Relaxed structures from a DFT study of Bi on Se's site in ZnSe (F-43m)

They can include metastable forms and reference structures, such as a clean host or a free molecule. Learned potentials proposed many of the starting structures, and made any amorphous part.

A periodic cell (BiSe63Zn64, atomic moments summing to 0.7 μB), relaxed in r2SCAN:
128
Lattice="-11.333 0 11.333 0 11.333 11.333 -11.333 11.333 0" pbc="T T T"
Zn -8.5 8.5 0.002
Zn -8.5 5.666 2.833
Zn -2.857 5.692 2.836
Zn -11.332 8.5 2.832
Zn -5.646 8.471 2.843
Zn -8.409 11.239 2.932
Se -4.244 4.24 4.248
Se -12.72 12.762 4.223
Se -7.075 7.063 4.258
Se -9.91 9.861 4.296
Zn -5.667 0.004 5.665
Zn -5.662 5.651 5.67
Zn -0.003 5.694 5.693
Zn -14.164 8.507 5.665
Zn -8.49 8.47 5.689
Zn -2.833 8.496 5.667
Zn -11.313 11.336 5.658
Zn -5.641 11.326 5.692
Zn -14.159 14.16 5.661
Se -7.085 4.241 7.089
Se -9.931 7.083 7.086
Se -4.249 7.071 7.084
Se -12.75 9.933 7.074
Se -7.078 9.906 7.089
Se -15.582 12.751 7.084
Se -9.911 12.75 7.083
Se -12.746 15.574 7.079
Zn -14.169 5.676 8.497
Zn -8.496 5.693 8.475
Zn -17.001 8.507 8.503
Zn -11.337 8.521 8.493
Zn -5.666 8.496 8.501
Zn -0.01 8.47 8.478
Zn -14.165 11.337 8.502
Zn -8.494 11.334 8.498
Zn -2.857 11.326 8.475
Zn -17.006 14.16 8.506
Zn -11.328 14.166 8.502
Zn -14.17 16.984 8.496
Se -9.951 4.31 9.867
Se -12.762 7.111 9.905
Se -7.083 7.081 9.918
Se -15.593 9.934 9.917
Se -9.915 9.921 9.916
Se -4.253 9.906 9.914
Se -18.444 12.762 9.945
Se -12.749 12.751 9.918
Se -7.08 12.751 9.915
Se -15.587 15.573 9.92
Se -9.914 15.581 9.917
Se -12.756 18.396 9.909
Zn -0.088 11.239 11.236
Zn -8.439 3.052 11.268
Zn -11.343 5.711 11.324
Zn -5.642 5.693 11.33
Zn -14.174 8.521 11.33
Zn -8.496 8.51 11.331
Zn -2.853 8.471 11.324
Zn -11.332 11.338 11.334
Zn -5.663 11.335 11.328
Zn -14.165 14.166 11.339
Zn -8.498 14.167 11.332
Zn -11.332 16.999 11.334
Zn -17.01 11.336 11.355
Se -12.795 4.307 12.717
Se -15.58 7.083 12.737
Se -7.081 9.922 12.749
Se -4.248 12.75 12.746
Se -7.082 15.582 12.749
Se -12.79 21.197 12.743
Se -9.915 7.096 12.751
Se -18.374 9.864 12.758
Se -12.751 9.921 12.752
Bi -21.249 12.701 12.751
Se -15.584 12.751 12.756
Se -9.916 12.751 12.75
Se -18.368 15.641 12.784
Se -12.75 15.582 12.752
Se -15.584 18.416 12.765
Se -9.916 18.413 12.75
Zn -2.822 11.337 14.146
Zn -11.391 3.053 14.233
Zn -8.489 5.712 14.177
Zn -11.336 8.51 14.17
Zn -5.658 8.522 14.17
Zn -14.169 11.335 14.172
Zn -8.5 11.339 14.166
Zn -16.994 14.156 14.186
Zn -11.334 14.167 14.168
Zn -5.667 14.166 14.162
Zn -14.163 16.999 14.173
Se -12.748 7.081 15.583
Se -15.578 9.906 15.587
Se -9.916 9.922 15.585
Se -18.367 12.739 15.633
Se -12.751 12.751 15.586
Se -7.082 12.751 15.583
Se -21.213 15.644 15.635
Se -15.581 15.589 15.589
Se -9.917 15.582 15.584
Se -18.401 18.445 15.597
Se -12.751 18.416 15.586
Se -15.571 21.267 15.584
Zn -8.495 8.521 17.007
Zn -11.338 11.335 17.003
Zn -19.812 14.156 17.007
Zn -14.167 14.173 17.001
Zn -8.504 14.166 16.998
Zn -16.996 17.01 17.003
Zn -11.339 16.999 16.997
Se -12.753 9.906 18.412
Se -15.582 12.757 18.417
Se -9.92 12.751 18.418
Se -18.409 15.589 18.42
Se -12.755 15.588 18.415
Se -21.233 18.416 18.415
Se -15.582 18.428 18.417
Se -18.413 21.267 18.427
Zn -8.518 11.336 19.842
Zn -16.998 14.173 19.833
Zn -11.352 14.156 19.827
Zn -19.826 16.999 19.837
Se -12.796 12.739 21.202
Se -15.583 15.588 21.246
Se -18.412 18.415 21.248
Se -21.253 21.193 21.204
Zn -14.171 14.156 22.649
Zn -17.002 16.999 22.661

A periodic cell (BiSe63Zn64, charge +2, atomic moments summing to 0.7 μB), relaxed in r2SCAN:
128
Lattice="-11.333 0 11.333 0 11.333 11.333 -11.333 11.333 0" pbc="T T T"
Zn -8.507 8.492 0.013
Zn -8.498 5.661 2.835
Zn -2.874 5.705 2.847
Zn -11.32 8.492 2.828
Zn -5.647 8.479 2.859
Zn -0.215 3.119 3.042
Zn -8.323 11.274 3.023
Se -4.247 4.234 4.244
Se -12.73 12.718 4.233
Se -7.077 7.066 4.256
Se -9.904 9.891 4.279
Zn -2.847 2.85 5.681
Zn -5.661 5.663 5.67
Zn -0.015 5.704 5.705
Zn -14.164 8.508 5.665
Zn -8.473 8.476 5.691
Zn -2.834 8.488 5.666
Zn -11.298 11.325 5.704
Zn -5.616 11.301 5.718
Zn -8.472 14.157 5.723
Se -7.087 4.236 7.083
Se -9.93 7.087 7.078
Se -4.249 7.069 7.083
Se -12.752 9.925 7.082
Se -7.076 9.903 7.096
Se -15.583 12.735 7.084
Se -9.908 12.75 7.1
Se -12.743 15.568 7.083
Zn -2.889 11.302 8.442
Zn -5.653 2.851 8.485
Zn -14.173 5.681 8.493
Zn -8.484 5.707 8.457
Zn -2.838 5.664 8.495
Zn -17.002 8.509 8.502
Zn -11.329 8.517 8.499
Zn -5.665 8.488 8.5
Zn -0.026 8.479 8.477
Zn -14.154 11.337 8.515
Zn -8.488 11.329 8.512
Zn -11.326 14.167 8.521
Zn -5.671 14.17 8.503
Zn -8.501 17.006 8.516
Se -9.962 4.289 9.87
Se -12.762 7.105 9.906
Se -7.087 7.073 9.921
Se -15.588 9.927 9.917
Se -9.916 9.918 9.917
Se -4.259 9.906 9.912
Se -18.434 12.719 9.934
Se -12.744 12.746 9.922
Se -7.082 12.754 9.916
Se -15.583 15.568 9.922
Se -9.912 15.584 9.92
Se -12.753 18.4 9.912
Zn -8.298 3.118 11.114
Zn -0.196 11.274 11.129
Zn -11.337 5.734 11.327
Zn -5.628 5.704 11.317
Zn -14.167 8.519 11.336
Zn -8.495 8.519 11.327
Zn -2.85 8.482 11.307
Zn -11.326 11.337 11.339
Zn -5.68 11.33 11.321
Zn -14.146 14.167 11.339
Zn -8.502 14.166 11.336
Zn -2.892 14.16 11.306
Zn -11.333 16.994 11.333
Zn -5.683 17.006 11.333
Zn -16.967 11.327 11.369
Se -12.789 4.283 12.703
Se -15.589 7.089 12.736
Se -9.916 7.101 12.749
Se -12.749 9.919 12.749
Bi -21.247 12.679 12.749
Se -9.916 12.75 12.75
Se -4.266 12.751 12.742
Se -7.086 15.584 12.746
Se -12.764 21.238 12.742
Se -18.395 9.898 12.762
Se -7.083 9.918 12.75
Se -15.567 12.751 12.758
Se -18.382 15.609 12.79
Se -12.746 15.584 12.754
Se -15.576 18.422 12.763
Se -9.916 18.411 12.751
Zn -2.87 11.329 14.133
Zn -8.496 5.732 14.168
Zn -11.338 8.52 14.17
Zn -5.667 8.519 14.163
Zn -14.154 11.329 14.177
Zn -8.506 11.337 14.159
Zn -16.946 14.156 14.192
Zn -11.33 14.166 14.164
Zn -5.687 14.168 14.16
Zn -14.15 17.005 14.166
Se -12.744 7.073 15.577
Se -15.571 9.904 15.588
Se -9.915 9.919 15.582
Se -7.087 12.747 15.578
Se -12.75 12.754 15.583
Se -21.205 15.612 15.619
Se -15.57 15.605 15.59
Se -9.92 15.584 15.58
Se -18.405 18.436 15.592
Se -12.746 18.433 15.578
Se -15.578 21.258 15.584
Se -18.324 12.772 15.675
Zn -8.503 8.519 16.998
Zn -11.344 11.33 16.985
Zn -5.679 11.337 16.985
Zn -14.163 14.17 16.994
Zn -8.505 14.168 16.979
Zn -16.994 17.013 17.005
Zn -11.332 17.007 16.982
Se -12.754 9.905 18.404
Se -15.584 12.767 18.414
Se -9.924 12.751 18.399
Se -18.408 15.606 18.431
Se -12.76 15.607 18.399
Se -21.235 18.421 18.422
Se -15.584 18.434 18.416
Se -18.414 21.258 18.419
Zn -8.531 11.329 19.795
Zn -11.359 14.163 19.772
Se -12.846 12.78 21.151
Se -15.599 15.606 21.24
Se -21.257 21.232 21.229
Se -18.421 18.433 21.254

A periodic cell (BiSe26Zn27, charge +3), relaxed in r2SCAN:
54
Lattice="-8.4998 0 8.4998 0 8.4998 8.4998 -8.4998 8.4998 0" pbc="T T T"
Zn -2.836 5.646 2.851
Zn -0.282 3.109 3.092
Zn -5.454 8.419 3.052
Se -4.24 4.199 4.238
Se -7.073 7.05 4.256
Se -9.907 9.832 4.25
Zn -5.618 5.649 5.641
Zn -2.831 8.403 5.646
Zn -2.82 2.847 5.66
Zn -0.019 5.649 5.665
Zn -8.455 8.468 5.718
Zn -5.638 11.293 5.721
Se -7.122 4.23 7.039
Se -4.248 7.037 7.093
Se -9.913 7.053 7.071
Se -12.733 9.834 7.072
Se -7.063 9.888 7.091
Se -9.89 12.701 7.083
Zn -5.402 3.097 8.21
Zn -0.241 8.423 8.233
Zn -8.48 5.696 8.49
Zn -11.27 8.469 8.524
Zn -5.666 8.48 8.5
Zn -8.47 11.3 8.51
Zn -2.904 11.3 8.467
Zn -5.669 14.137 8.514
Zn -11.297 14.151 8.453
Se -9.933 4.226 9.845
Se -12.736 7.062 9.912
Se -7.074 7.054 9.907
Bi -15.553 9.771 9.886
Se -9.89 9.884 9.913
Se -4.258 9.892 9.902
Se -7.069 12.722 9.905
Se -9.892 15.57 9.914
Se -12.715 12.714 9.95
Zn -5.661 5.693 11.309
Zn -8.479 8.483 11.314
Zn -2.879 8.481 11.291
Zn -11.254 11.293 11.338
Zn -5.673 11.308 11.311
Zn -8.46 14.131 11.31
Se -9.89 7.038 12.726
Se -7.076 9.888 12.726
Se -9.902 12.765 12.726
Se -12.736 15.554 12.737
Se -12.658 9.928 12.818
Se -15.523 12.714 12.754
Zn -5.682 8.476 14.097
Zn -8.503 11.306 14.078
Zn -11.326 14.157 14.153
Se -10.004 9.945 15.471
Se -12.754 12.766 15.578
Se -15.569 15.568 15.579

A periodic cell (BiSe26Zn27, charge +3), relaxed in r2SCAN with forces of up to 0.13 eV/Å left:
54
Lattice="-8.4998 0 8.4998 0 8.4998 8.4998 -8.4998 8.4998 0" pbc="T T T"
Zn -5.664 5.663 0.013
Zn -5.647 2.841 2.821
Zn -2.876 5.706 2.849
Zn -8.408 5.637 2.869
Zn -5.575 8.408 2.995
Zn -0.294 3.237 3.083
Se -9.828 9.879 4.226
Se -4.22 4.227 4.255
Se -7.04 7.014 4.347
Zn -2.93 8.454 5.552
Zn -2.79 2.882 5.67
Zn -5.612 5.616 5.723
Zn -11.32 5.702 5.658
Zn -8.43 8.48 5.737
Zn -5.656 11.333 5.701
Se -7.126 4.215 7.108
Se -9.916 7.097 7.084
Se -4.223 7.078 7.097
Se -12.697 9.888 7.073
Se -7.053 9.926 7.093
Se -9.856 12.754 7.085
Zn -5.29 3.197 8.195
Zn -8.48 5.742 8.502
Zn -2.758 5.713 8.455
Zn -11.271 8.513 8.54
Zn -5.65 8.521 8.496
Zn -8.454 11.337 8.515
Zn -2.917 11.349 8.459
Se -9.973 4.295 9.836
Se -12.756 7.102 9.898
Se -7.068 7.11 9.902
Se -9.883 9.933 9.914
Se -4.238 9.926 9.902
Se -7.05 12.752 9.915
Se -9.764 15.685 9.949
Bi -15.991 9.581 10.041
Se -12.657 12.816 9.957
Zn -5.649 5.764 11.304
Zn -8.483 8.523 11.317
Zn -2.859 8.542 11.309
Zn -11.259 11.33 11.337
Se -9.907 7.084 12.713
Se -7.074 9.933 12.723
Se -12.761 9.967 12.716
Se -15.518 12.782 12.743
Se -9.909 12.801 12.73
Se -12.717 15.614 12.739
Zn -8.515 5.705 14.149
Zn -5.657 8.55 14.092
Zn -8.496 11.351 14.077
Se -10.098 10.006 15.371
Se -12.766 12.803 15.554
Se -15.543 15.61 15.554
Zn -8.837 8.409 16.488

A periodic cell (BiSe63Zn64, charge +2, atomic moments summing to 0.7 μB), relaxed in r2SCAN:
128
Lattice="-11.333 0 11.333 0 11.333 11.333 -11.333 11.333 0" pbc="T T T"
Zn -2.864 5.695 2.845
Zn -11.316 8.496 2.828
Zn -5.64 8.472 2.862
Zn -8.32 11.268 3.031
Zn -0.246 3.127 3.076
Se -4.242 4.232 4.245
Se -12.733 12.71 4.239
Se -7.074 7.063 4.256
Se -9.901 9.893 4.282
Zn -11.328 5.68 5.649
Zn -2.853 2.845 5.692
Zn -5.655 5.662 5.672
Zn -0.007 5.696 5.703
Zn -14.164 8.51 5.665
Zn -8.467 8.477 5.69
Zn -2.827 8.482 5.667
Zn -11.293 11.322 5.712
Zn -5.605 11.298 5.719
Zn -8.464 14.145 5.723
Se -7.085 4.239 7.085
Se -9.926 7.094 7.074
Se -4.242 7.068 7.085
Se -12.754 9.928 7.086
Se -7.07 9.904 7.096
Se -15.591 12.738 7.096
Se -9.904 12.749 7.102
Se -12.739 15.564 7.083
Zn -2.88 11.302 8.445
Zn -5.66 2.857 8.497
Zn -14.173 5.681 8.492
Zn -8.48 5.717 8.453
Zn -2.832 5.662 8.496
Zn -17.003 8.511 8.503
Zn -11.327 8.517 8.499
Zn -5.656 8.49 8.5
Zn -0.024 8.478 8.481
Zn -14.156 11.338 8.52
Zn -8.484 11.326 8.514
Zn -11.324 14.165 8.523
Zn -5.668 14.166 8.501
Zn -8.498 17 8.516
Se -9.962 4.305 9.861
Se -12.765 7.108 9.907
Se -7.081 7.078 9.92
Se -15.593 9.929 9.922
Se -9.914 9.917 9.917
Se -4.252 9.908 9.913
Se -12.743 12.747 9.923
Se -7.08 12.753 9.916
Se -15.579 15.57 9.925
Se -9.911 15.584 9.922
Se -12.75 18.401 9.914
Se -18.45 12.726 9.953
Zn -8.312 3.147 11.123
Zn -0.192 11.279 11.14
Zn -11.334 5.742 11.323
Zn -5.619 5.711 11.317
Zn -14.17 8.52 11.339
Zn -8.491 8.52 11.327
Zn -2.844 8.486 11.31
Zn -11.324 11.335 11.339
Zn -5.679 11.328 11.321
Zn -14.143 14.167 11.341
Zn -8.5 14.164 11.336
Zn -2.892 14.155 11.303
Zn -11.33 16.994 11.335
Zn -5.681 17.004 11.335
Zn -8.504 19.819 11.346
Zn -16.97 11.33 11.375
Se -12.774 4.269 12.698
Se -15.584 7.082 12.74
Se -9.915 7.102 12.749
Se -12.748 9.917 12.749
Bi -21.2 12.678 12.722
Se -4.266 12.752 12.742
Se -7.084 15.584 12.747
Se -12.76 21.242 12.745
Se -18.394 9.894 12.765
Se -7.083 9.919 12.751
Se -15.567 12.752 12.758
Se -9.915 12.75 12.75
Se -18.373 15.623 12.79
Se -12.743 15.585 12.754
Se -15.57 18.429 12.764
Se -9.915 18.413 12.753
Zn -2.875 11.327 14.132
Zn -8.494 5.733 14.165
Zn -11.336 8.521 14.17
Zn -5.668 8.518 14.164
Zn -14.151 11.33 14.176
Zn -8.505 11.338 14.16
Zn -16.945 14.161 14.188
Zn -11.329 14.166 14.165
Zn -5.687 14.169 14.162
Zn -14.146 17.008 14.165
Zn -8.498 16.993 14.167
Se -12.737 7.065 15.575
Se -15.564 9.9 15.587
Se -9.916 9.92 15.582
Se -7.087 12.75 15.581
Se -12.749 12.755 15.583
Se -21.198 15.596 15.611
Se -15.569 15.607 15.587
Se -9.918 15.586 15.581
Se -18.41 18.436 15.593
Se -12.743 18.438 15.577
Se -15.582 21.262 15.587
Se -18.316 12.767 15.673
Zn -8.505 8.52 17
Zn -11.343 11.332 16.986
Zn -5.683 11.34 16.991
Zn -14.163 14.172 16.991
Zn -8.505 14.171 16.981
Zn -16.994 17.014 17.004
Se -12.749 9.903 18.405
Se -15.576 12.765 18.415
Se -9.924 12.755 18.402
Se -18.407 15.601 18.429
Se -12.758 15.611 18.395
Se -21.234 18.418 18.423
Se -15.585 18.436 18.416
Se -18.42 21.262 18.424
Zn -8.536 11.333 19.8
Zn -11.359 14.169 19.771
Se -12.836 12.78 21.154
Se -15.598 15.604 21.241
Se -21.254 21.234 21.237
Se -18.42 18.43 21.254

A periodic cell (BiSe63Zn64, charge +2, atomic moments summing to 0.7 μB), relaxed in r2SCAN:
128
Lattice="-11.333 0 11.333 0 11.333 11.333 -11.333 11.333 0" pbc="T T T"
Zn -2.85 5.657 2.838
Zn -11.309 8.513 2.815
Zn -5.615 8.432 2.877
Zn -8.281 11.262 2.991
Zn -0.302 3.137 3.136
Se -9.902 9.94 4.246
Se -4.252 4.224 4.253
Se -7.081 7.059 4.265
Se -12.769 12.713 4.273
Zn -11.329 5.694 5.636
Zn -2.891 2.835 5.727
Zn -5.66 5.656 5.675
Zn -14.165 8.518 5.665
Zn -8.473 8.518 5.657
Zn -2.823 8.457 5.66
Zn -11.299 11.331 5.713
Zn -5.598 11.298 5.708
Zn -8.459 14.129 5.724
Zn -11.335 16.99 5.687
Se -9.934 7.137 7.046
Se -7.103 4.238 7.095
Se -4.249 7.064 7.085
Se -12.763 9.942 7.088
Se -7.069 9.917 7.084
Se -15.641 12.741 7.144
Se -9.908 12.752 7.106
Se -12.75 15.558 7.09
Zn -8.483 5.771 8.417
Zn -2.871 11.295 8.426
Zn -5.698 2.873 8.532
Zn -14.172 5.681 8.491
Zn -2.842 5.657 8.495
Zn -0.035 8.43 8.454
Zn -17.006 8.499 8.507
Zn -11.337 8.532 8.501
Zn -5.654 8.505 8.487
Zn -14.168 11.341 8.533
Zn -8.483 11.327 8.512
Zn -11.331 14.164 8.529
Zn -5.661 14.157 8.499
Zn -8.498 16.981 8.51
Se -9.982 4.364 9.812
Se -12.77 7.115 9.906
Se -7.077 7.098 9.911
Se -15.601 9.925 9.929
Se -9.918 9.924 9.918
Se -4.245 9.917 9.905
Se -12.751 12.748 9.93
Se -7.08 12.753 9.915
Se -15.593 15.571 9.939
Se -9.913 15.578 9.924
Se -12.76 18.391 9.918
Se -18.559 12.706 10.065
Zn -8.284 3.347 11.094
Zn -0.168 11.257 11.094
Zn -11.342 5.758 11.326
Zn -5.591 5.764 11.315
Zn -14.175 8.516 11.348
Zn -8.492 8.53 11.325
Zn -2.819 8.519 11.306
Zn -11.328 11.336 11.344
Zn -5.677 11.328 11.317
Zn -2.888 14.132 11.295
Zn -14.147 14.166 11.348
Zn -8.501 14.159 11.337
Zn -11.331 16.988 11.335
Zn -5.673 16.984 11.335
Zn -8.498 19.784 11.339
Zn -16.966 11.302 11.402
Bi -20.973 12.625 12.472
Se -12.751 4.238 12.687
Se -15.57 7.054 12.742
Se -9.914 7.108 12.747
Se -7.081 9.923 12.75
Se -4.269 12.752 12.742
Se -7.088 15.58 12.749
Se -12.736 21.28 12.737
Se -18.371 9.838 12.768
Se -12.748 9.914 12.753
Se -15.568 12.746 12.763
Se -9.917 12.749 12.752
Se -12.746 15.586 12.756
Se -18.332 15.681 12.806
Se -9.919 18.407 12.755
Se -15.547 18.465 12.763
Zn -2.878 11.334 14.136
Zn -8.495 5.756 14.174
Zn -11.342 8.513 14.176
Zn -5.665 8.53 14.167
Zn -14.149 11.322 14.182
Zn -8.508 11.335 14.161
Zn -16.932 14.164 14.193
Zn -11.33 14.165 14.164
Zn -5.693 14.165 14.165
Zn -14.139 17.025 14.159
Zn -8.498 16.991 14.169
Se -12.732 7.04 15.571
Se -15.557 9.885 15.589
Se -9.917 9.914 15.582
Se -7.094 12.748 15.584
Se -12.747 12.752 15.582
Se -21.184 15.568 15.587
Se -15.557 15.619 15.581
Se -9.922 15.586 15.581
Se -18.404 18.447 15.602
Se -12.739 18.459 15.568
Se -15.586 21.275 15.595
Se -18.311 12.767 15.659
Zn -8.513 8.515 17.007
Zn -11.344 11.323 16.982
Zn -5.697 11.341 17
Zn -14.156 14.177 16.986
Zn -8.512 14.168 16.98
Zn -16.99 17.011 17.004
Se -12.745 9.884 18.394
Se -9.925 12.746 18.402
Se -15.568 12.765 18.404
Se -18.401 15.589 18.423
Se -12.753 15.622 18.387
Se -21.237 18.387 18.408
Se -15.583 18.437 18.416
Se -18.426 21.258 18.433
Zn -8.558 11.309 19.799
Zn -11.361 14.169 19.752
Se -12.826 12.774 21.138
Se -15.585 15.59 21.237
Se -18.413 18.403 21.249
Se -21.257 21.178 21.211

A periodic cell (BiSe26Zn27, atomic moments summing to 0.8 μB), relaxed in r2SCAN:
54
Lattice="-8.4998 0 8.4998 0 8.4998 8.4998 -8.4998 8.4998 0" pbc="T T T"
Zn -5.664 2.838 2.836
Zn -2.835 5.663 2.838
Zn -5.596 8.404 2.914
Se -9.896 9.92 4.234
Se -4.239 4.228 4.262
Se -7.093 7.036 4.286
Zn -11.332 5.667 5.669
Zn -5.661 5.662 5.666
Zn -0.008 5.663 5.671
Zn -8.49 8.502 5.665
Zn -2.833 8.497 5.669
Zn -11.333 11.32 5.668
Zn -5.655 11.319 5.672
Se -7.114 4.282 7.056
Se -9.927 7.101 7.078
Se -4.251 7.061 7.088
Se -12.767 9.919 7.105
Se -7.084 9.91 7.087
Se -9.928 12.727 7.077
Zn -5.602 3.021 8.432
Zn -0.067 8.405 8.421
Zn -8.508 5.702 8.497
Zn -11.339 8.502 8.517
Zn -5.662 8.503 8.498
Zn -8.503 11.337 8.5
Zn -2.831 11.318 8.495
Zn -11.332 14.163 8.498
Zn -5.663 14.156 8.501
Se -9.942 4.28 9.893
Se -12.718 7.038 9.913
Se -7.081 7.085 9.92
Bi -15.585 9.877 9.92
Se -9.917 9.91 9.919
Se -4.247 9.909 9.921
Se -7.082 12.735 9.919
Se -12.72 12.779 9.949
Se -9.946 15.538 9.927
Zn -5.658 5.703 11.341
Zn -8.505 8.502 11.338
Zn -2.827 8.503 11.322
Zn -11.334 11.318 11.345
Zn -8.503 14.157 11.335
Zn -8.557 3.022 11.403
Se -9.914 7.061 12.75
Se -12.728 9.896 12.775
Se -7.079 9.909 12.752
Se -9.92 12.738 12.756
Se -15.549 12.785 12.787
Se -12.734 15.6 12.762
Zn -5.677 8.501 14.171
Zn -8.51 11.317 14.166
Se -9.935 9.896 15.565
Se -12.741 12.737 15.585
Se -15.571 15.535 15.552

A periodic cell (BiSe26Zn27, charge +3), relaxed in HSE06:
54
Lattice="-8.4998 0 8.4998 0 8.4998 8.4998 -8.4998 8.4998 0" pbc="T T T"
Zn -5.528 5.521 0.133
Zn -8.449 5.662 2.821
Zn -2.896 0.055 2.855
Zn -5.65 2.804 2.864
Zn -2.673 5.504 2.909
Zn -0.272 3.143 3.274
Se -7.087 7.174 4.153
Se -4.257 4.226 4.298
Se -9.967 9.883 4.376
Zn -2.982 8.48 5.538
Zn -5.679 5.797 5.559
Zn -2.762 2.976 5.689
Zn -11.313 5.672 5.679
Zn -8.434 8.495 5.723
Zn -5.642 11.288 5.72
Zn -8.587 14.16 5.749
Se -7.186 4.396 6.924
Se -9.9 7.084 7.073
Se -4.265 7.085 7.079
Se -7.063 9.912 7.115
Se -9.913 12.757 7.234
Se -12.894 9.832 7.359
Zn -5.344 3.529 8.062
Zn -0.611 8.297 8.053
Zn -8.493 5.73 8.53
Zn -5.66 8.502 8.512
Zn -2.873 11.322 8.518
Zn -2.86 5.749 8.562
Zn -11.207 8.399 8.625
Zn -8.446 11.293 8.561
Bi -15.145 9.427 9.026
Se -9.799 4.131 9.883
Se -7.085 7.104 9.929
Se -4.259 9.918 9.923
Se -12.532 6.874 9.978
Se -9.883 9.905 9.961
Se -7.057 12.714 9.965
Se -12.754 12.803 10.001
Se -9.907 15.645 9.967
Zn -13.966 8.343 11.267
Zn -11.29 11.315 11.335
Zn -5.707 5.763 11.371
Zn -8.489 8.486 11.364
Se -12.818 9.945 12.651
Se -9.93 12.802 12.699
Se -9.895 7.069 12.8
Se -7.077 9.899 12.77
Se -12.738 15.597 12.794
Se -15.533 12.83 12.896
Zn -5.679 8.504 14.126
Zn -8.515 11.354 14.053
Se -10.105 10.018 15.359
Se -12.721 12.737 15.567
Se -15.465 15.644 15.832

A periodic cell (BiSe26Zn27, charge +2, net moment 1 μB), relaxed in HSE06:
54
Lattice="-8.4998 0 8.4998 0 8.4998 8.4998 -8.4998 8.4998 0" pbc="T T T"
Zn -2.847 5.656 2.847
Zn -5.465 8.402 3.045
Zn -0.27 3.213 3.093
Se -4.244 4.202 4.247
Se -9.861 9.866 4.198
Se -7.075 7.053 4.262
Zn -5.643 5.655 5.647
Zn -11.331 5.672 5.661
Zn -2.835 8.436 5.657
Zn -8.448 8.484 5.702
Zn -11.331 11.325 5.663
Zn -5.642 11.305 5.719
Zn -8.518 14.154 5.675
Se -7.152 4.271 7.036
Se -4.249 7.044 7.086
Se -9.927 7.103 7.07
Se -12.8 9.868 7.133
Se -7.071 9.903 7.095
Se -9.912 12.703 7.08
Zn -5.413 3.214 8.225
Zn -0.224 8.402 8.256
Zn -8.498 5.732 8.493
Zn -11.295 8.487 8.546
Zn -5.659 8.487 8.491
Zn -8.484 11.315 8.509
Zn -2.891 11.311 8.472
Zn -5.68 14.149 8.517
Zn -11.312 14.156 8.475
Se -9.95 4.265 9.842
Se -12.74 7.06 9.921
Se -7.08 7.086 9.911
Bi -15.571 9.749 9.901
Se -9.899 9.903 9.922
Se -4.259 9.905 9.902
Se -7.08 12.733 9.913
Se -9.914 15.567 9.909
Se -12.715 12.761 9.977
Zn -5.666 5.73 11.327
Zn -8.501 8.487 11.331
Zn -2.87 8.491 11.282
Zn -11.278 11.304 11.349
Zn -5.676 11.318 11.316
Zn -8.476 14.149 11.313
Se -9.908 7.045 12.741
Se -7.09 9.905 12.731
Se -9.912 12.777 12.733
Se -12.678 9.937 12.816
Se -15.513 12.759 12.779
Se -12.736 15.599 12.753
Zn -5.709 8.49 14.12
Zn -8.52 11.314 14.098
Se -9.992 9.947 15.497
Se -12.756 12.776 15.583
Se -15.581 15.559 15.57

A periodic cell (BiSe26Zn27, charge +1, net moment 2 μB), relaxed in HSE06:
54
Lattice="-8.4998 0 8.4998 0 8.4998 8.4998 -8.4998 8.4998 0" pbc="T T T"
Zn -5.675 5.67 0.021
Zn -8.476 5.671 2.821
Zn -2.84 5.666 2.84
Zn -0.213 3.046 3.033
Zn -5.493 8.441 3.014
Se -4.242 4.232 4.253
Se -7.076 7.067 4.269
Se -9.926 9.866 4.266
Zn -2.829 2.841 5.668
Zn -11.33 5.669 5.666
Zn -5.654 5.665 5.657
Zn -8.469 8.49 5.697
Zn -2.831 8.451 5.664
Zn -5.653 11.323 5.706
Zn -8.501 14.163 5.675
Se -7.12 4.266 7.05
Se -9.916 7.079 7.081
Se -4.248 7.056 7.092
Se -12.73 9.867 7.069
Se -7.075 9.91 7.097
Se -9.912 12.733 7.085
Zn -5.472 3.045 8.279
Zn -0.188 8.441 8.297
Zn -8.493 5.701 8.503
Zn -11.302 8.49 8.528
Zn -5.66 8.496 8.497
Zn -8.492 11.332 8.505
Zn -2.875 11.331 8.489
Zn -11.319 14.165 8.495
Se -9.942 4.263 9.878
Se -12.733 7.072 9.923
Se -7.08 7.085 9.916
Bi -15.573 9.847 9.922
Se -9.901 9.911 9.921
Se -4.257 9.912 9.913
Se -7.079 12.739 9.918
Se -12.727 12.75 9.948
Se -9.916 15.579 9.916
Zn -5.671 5.697 11.324
Zn -8.501 8.496 11.335
Zn -2.861 8.494 11.308
Zn -11.293 11.323 11.343
Zn -5.666 11.335 11.329
Se -9.905 7.055 12.747
Se -7.083 9.912 12.737
Se -9.907 12.774 12.736
Se -12.745 15.575 12.748
Se -12.675 9.946 12.822
Se -15.545 12.752 12.771
Zn -5.686 8.494 14.132
Zn -8.507 11.331 14.119
Se -9.989 9.957 15.506
Se -12.759 12.774 15.59
Se -15.576 15.574 15.574
